Calculated properties

compound, space group, system, experiment, theory, result
ruthenium cobalt nickel silicide (RuCo3NiSi10), Imm2, -, -, r²SCAN, lattice constant a 3.777 angstrom; unit-cell edge length b 5.445 angstrom; c-axis lattice parameter 19.02 angstrom; calculated density 5.241 g/cm³; average nearest-neighbor distance 2.305 angstrom
Ba2ScNbO6, Pmm2, +2.4% biaxial strain in the (010) plane, -, PBEsol, lattice constant a 4.182 angstrom; unit-cell edge length b 8.100 angstrom; c-axis lattice parameter 4.237 angstrom; calculated density 5.883 g/cm³; average nearest-neighbor distance 2.148 angstrom; longest O bond length in the first coordination shell 2.153 angstrom
Ge2SbGaTe5, P3m1, "biaxial ε∥ = +2.4%, (0001) plane", -, rev-vdW-DF2, lattice constant a 4.295 angstrom; c-axis lattice parameter 16.28 angstrom; calculated density 6.222 g/cm³; average nearest-neighbor distance 2.953 angstrom; shortest Ga–neighbor distance in the first coordination shell 2.817 angstrom; longest Ga bond length in the first coordination shell 3.108 angstrom
V2SSe2, P-3m1, -, -, PBE+D3(BJ), lattice constant a 3.686 angstrom; c-axis lattice parameter 9.638 angstrom; calculated density 4.273 g/cm³; average nearest-neighbor distance 2.271 angstrom; shortest V–neighbor distance in the first coordination shell 2.164 angstrom; longest V bond length in the first coordination shell 2.430 angstrom
Cu3Se2, P-421m, -, "a = 6.406, c = 4.279 Å (diffraction), density 6.59 g/cm³ (umangite, calculated from unit cell, X-ray cell)", r²SCAN, lattice constant a 6.331 angstrom; c-axis lattice parameter 4.323 angstrom; calculated density 6.681 g/cm³; average nearest-neighbor distance 2.437 angstrom; shortest Cu–neighbor distance in the first coordination shell 2.416 angstrom; longest Cu bond length in the first coordination shell 2.638 angstrom
hafnium titanium nitride (HfTi3N4), P4/mmm, "biaxial ε∥ = +0.5%, (001) plane", -, PBE, lattice constant a 3.091 angstrom; c-axis lattice parameter 8.640 angstrom; calculated density 7.609 g/cm³; average nearest-neighbor distance 2.106 angstrom; shortest Hf–neighbor distance in the first coordination shell 2.185 angstrom; longest Hf bond length in the first coordination shell 2.204 angstrom
barium manganese antimonide (BaMnSb2), I4/mmm, +1% axial strain in the [110] direction, "unstrained BaMnSb2 (D023, I4/mmm): a = 4.53, c = 24.34 Å", PBEsol, lattice constant a 4.404 angstrom; c-axis lattice parameter 24.00 angstrom; calculated density 6.218 g/cm³; average nearest-neighbor distance 3.000 angstrom; shortest Ba–neighbor distance in the first coordination shell 3.529 angstrom; longest Ba bond length in the first coordination shell 3.912 angstrom
GaB3N2P2, P-6m2, -, -, rev-vdW-DF2, lattice constant a 3.081 angstrom; c-axis lattice parameter 13.52 angstrom; calculated density 2.871 g/cm³; average nearest-neighbor distance 1.779 angstrom